Simulation summary

## orthorhombic silver sulphide (Ag2S) (space group Cmcm)
HSEsol results
E_form: -0.12 eV/atom
experiment: Ag2S (P21/c): formation enthalpy -7.6 kcal/mol (298 K)

## monoclinic BrFMn (space group P21/m)
HSE06 results
computed E_g^dir: 4.66 eV

## calcio-olivine (dicalcium silicate)
r2SCAN results
proportion of the positive part of the thermal expansion coefficient α at 300 K cancelled by phonons with Grüneisen parameter γ < 0, from the r2SCAN functional: 7 %
orientationally averaged coefficient of linear thermal expansion α_L at 300 K from fully quasiharmonic r²SCAN calculations: 8.2 ppm/°C
r2SCAN mismatch in average coefficient of linear thermal expansion over 300–1000 K against a target of 5 × 10⁻⁶/K: 4.4 ppm/°C
experiment: Ca2SiO4 (β, P21/c): linear thermal expansion coefficient 14.4 10⁻⁶/K (mean over a temperature range)

## rhombohedral AsInTeZn (space group R3m)
rev-vdW-DF2 results
E_form: -0.31 eV/atom

## (10-12) trigonal Al2LaSi2 surface (space group P-3m1)
r2SCAN results
surface energy: 0.89 J m⁻²

## tetragonal barium magnesium disilicate
r2SCAN results
G-modulus: 44 GPa
Young's modulus of elasticity: 113 GPa

## Ag2ZnGeSe2S2 (space group Pmn21)
r2SCAN results
E_form: -0.44 eV/atom

## ThNbC2 (space group Pnma)
r2SCAN+rVV10 results
E_form: -0.57 eV/atom

## Ti4PbC3 (space group P63/mmc)
r2SCAN results
density ρ: 7.06 g/cc
ΔE vs. competing phases: 9 meV per atom
cohesive energy per atom: 6.40 eV/atom
electronic density of states at the Fermi level N(E_F): 0.32 per eV per atom

## tetragonal BeTe2Zn (space group P-4m2)
an optimally tuned hybrid (PBE-based, with a spin-orbit correction) results
computed lowest direct band gap minus fundamental band gap from the optimally tuned hybrid: 0.25 eV

## Hg2Ge2AsP3 (space group C2)
TASK results
computed TASK band gap indirectness (E_dir − E_g): 0.00 eV

## rhombohedral CTeY2 (space group R-3m), temperature: 300, mass of: Te, mass: 79.0
Boltzmann equation in the hybrid HSE06, with Te's mass set to 79 results
HSE06-BTE average phonon linewidth normalized by frequency at 300 K with mass substitution on one element: 2.30 %
off-diagonal share of the phonon thermal conductivity at 300 K in an HSE06 BTE calculation with the mass of one atomic species changed: 2.41 %
four-phonon scattering fraction for heat-carrying phonons at 300 K (BTE, HSE06, one element's mass changed): 8.2 %
phonon mean free path at 50% cumulative lattice thermal conductivity at 300 K (BTE, HSE06, one element's mass changed): 13.9 nm

## brownmillerite In2O5Sr2 (space group Ima2)
r2SCAN results
B_0: 110 GPa

## trigonal Ca3N (space group P-3m1)
r2SCAN+rVV10 results
G-modulus: 18 GPa
Young's modulus of elasticity: 45 GPa

## monoclinic Al2Ge2O7 (space group C2/c)
HSE06 results
HSE06 lattice thermal conductivity in the a direction at 300 K from the phonon BTE: 12.70 W/(m·K)
lattice thermal conductivity along the b axis at 300 K from the Boltzmann transport equation with HSE06: 12.90 W/(m·K)
HSE06 κ_ph(300 K) along the crystallographic c axis from the Peierls–Boltzmann equation: 12.32 W/(m·K)
phonon mean free path at which the normalized cumulative κ_L reaches 0.5 (BTE with HSE06, T = 300 K): 115.0 nm
isotropic average of κ_l at 300 K in the absence of isotopic disorder (HSE06 Boltzmann transport calculation): 12.88 W/(m·K)
4ph share of the total scattering rate of heat-carrying phonons at 300 K (HSE06 phonon BTE): 9.6 %

## tetragonal FeGaMn (space group P4/nmm), double counting: fixed, bands: r2scan, kelvin: 600, wavelength: 5000
r2SCAN+DMFT at 600 K with a fixed double counting, paramagnetic, from the conductivity under 0.5 eV results
DMFT plasma frequency from the optical conductivity below 0.5 eV: 3.65 eV

## monoclinic CaLiMgN3Si (space group C2/m)
r2SCAN results
phonon thermal conductivity κ_ph in the direction where it is highest, from the Boltzmann equation with r2SCAN at 300 K: 6.23 W/(m·K)

## rock-salt barium oxide (space group Fm-3m)
r2SCAN+rVV10 results
atomic volume: 21.0 Å^3/atom

## orthorhombic ordered TiGe1.5Si0.5 (space group C2221)
phonons alone in r2SCAN, at 300 K results
electron mean free path at 300 K: 11.1 nm
electron-phonon resistivity ρ_e-ph at T = 300 K: 13.93 μΩ·cm

## Sc5O6 (space group C2/m), spin-orbit: if heavy
linear response in r2SCAN results
EPC constant λ: 0.39

## monoclinic ordered Sb2Se1.5S1.5 (space group P21/m)
HSE06 results
computed E_g^dir: 1.64 eV
computed energy gap including spin-orbit interaction: 1.48 eV
experiment: Sb2Se1.5S1.5 (alloy, Pnma): band gap 1.33 eV (nanostructure, optical absorption)

## ScPtZn (space group Cmcm), (001) surface
r2SCAN results
surface energy: 1.52 J m⁻²

## orthorhombic aluminum oxyfluoride (AlOF) (space group Pnma)
r2SCAN+rVV10 results
net magnetic moment μ: 0.00 μB per atom

## (010) orthorhombic Al5Sb3Te3 surface (space group Pmm2)
r2SCAN results
surface energy: 0.60 J m⁻²